Computed values

With r2SCAN+D3(BJ), we obtain for α-AgF2 (#61) (+2% biaxial strain in the (001) plane) a unit-cell parameter a of 5.309 Å, a lattice parameter b of 5.758 Å, a c lattice constant of 5.420 Å, a volumetric mass density of 5.847 g cm⁻³, a mean nearest-neighbour distance of 2.089 Å and a shortest Ag nearest-neighbour distance of 2.089 Å. Experiment gives AgF2 (Pbca) a = 5.073, b = 5.529, c = 5.813 Å (diffraction, on the paper's own axes). Experiment gives unstrained AgF2 (Pbca) a density of 5.942 g/cm³ (293 K). With rev-vdW-DF2, we obtain for TiTaS4 (P-6m2) (at 0.5 GPa) a unit-cell parameter a of 3.316 Å, a c lattice constant of 11.96 Å, a volumetric mass density of 5.206 g cm⁻³, a mean nearest-neighbour distance of 2.455 Å and an average Ti-site bond length (6 nearest neighbors) of 2.435 Å. Calculations on N2 Nb1 Ta1 (#25) (at 5 GPa) with DFT (LDA) yield a unit-cell parameter a of 2.839 Å, a lattice parameter b of 2.904 Å, a c lattice constant of 5.027 Å, a volumetric mass density of 12.09 g cm⁻³, a mean nearest-neighbour distance of 2.189 Å and a shortest N nearest-neighbour distance of 2.182 Å. Calculations on Al2 Ga1 N6 Sc3 (#38) (-1.2% biaxial strain in the (100) plane) with DFT-r2SCAN yield a unit-cell parameter a of 4.475 Å, a lattice parameter b of 3.423 Å, a c lattice constant of 18.32 Å, a volumetric mass density of 4.054 g cm⁻³, a mean nearest-neighbour distance of 1.953 Å and a shortest Sc nearest-neighbour distance of 2.026 Å.